Rb2NiO2 [I4/mmm] by DFT (r2SCAN) → atomic volume 22.6 Å³ per atom [experimental value: volume 22.82 Å³/atom (diffraction)]
Al<sub>5</sub>In<sub>2</sub>As<sub>4</sub>P<sub>3</sub> [No. 160], -0.5% isotropic strain within the (0001) plane by DFT (PBEsol) → E<sub>strained</sub> − E<sub>unstrained</sub> 0.562 meV per atom, direction-averaged in-plane stress σ<sub>ip</sub> (positive for tension) -0.782 GPa
Cu<sub>2</sub>ZrGe [No. 225] by DFT (PBEsol) → lowest zone-centre optic mode frequency (negative when imaginary) 131.5 cm-1
TaZrBa<sub>2</sub>O<sub>6</sub> [No. 225] by DFT (PBEsol) → bulk elastic modulus 178 GPa
Zn<sub>5</sub>CdMgS<sub>7</sub> [No. 160] by MACE-MPA-0 (machine-learned potential) → atomic volume 21.4 Å³ per atom
ordered Mg<sub>0.25</sub>Zn<sub>0.75</sub>O [No. 215], [001] axis strained uniaxially by -1.5% by DFT (PBEsol) → E<sub>strained</sub> − E<sub>unstrained</sub> 0.532 meV per atom, uniaxial tensile stress (negative in compression) -0.765 GPa
Ti2Ta2Ru [I4/mmm] by DFT (r2SCAN) (remark: without LO-TO splitting) → maximum zone-center phonon frequency (no LO-TO splitting) 313 cm-1
Al<sub>2</sub>GaSc<sub>2</sub>N<sub>5</sub> [No. 166], using the Sc<sub>2</sub>InAl<sub>2</sub>N<sub>5</sub> cell parameters by hybrid DFT (HSE06) → theoretical VBM–CBM gap 1.80 eV
ordered AlP<sub>0.25</sub>As<sub>0.75</sub> [No. 25] by r2SCAN+D3(BJ) → formation energy from the elements -0.63 eV/atom
CuLaCa [No. 63], using the CaLaNi cell parameters by vdW-DF-cx → DOS within ~0.2 eV of E<sub>F</sub> 1.222 states/eV per atom
AuPdPtZr [No. 47] by MACE-MPA-0 (machine-learned potential) → atomic volume 17.1 Å³ per atom
CsCl-type InRh [No. 221], -2% isotropic strain within the (001) plane by hybrid DFT (HSE06) (remark: doubtful) → E<sub>strained</sub> − E<sub>unstrained</sub> -2.234 meV per atom